Calculated properties

r²SCAN run on Na2CaSiO4 (sodium calcium orthosilicate) (space group P2_13, no. 198), (100) slab (remark: perhaps lowered by a distortion) finished: surface energy = 0.71 J m⁻²
r2SCAN+rVV10 run on InS (indium(II) sulfide) (space group P-3m1, no. 164) finished: atomic volume = 26.3 A^3/atom; vs experiment: InS (Pnnm): volume = 23.29 Å³/atom (diffraction)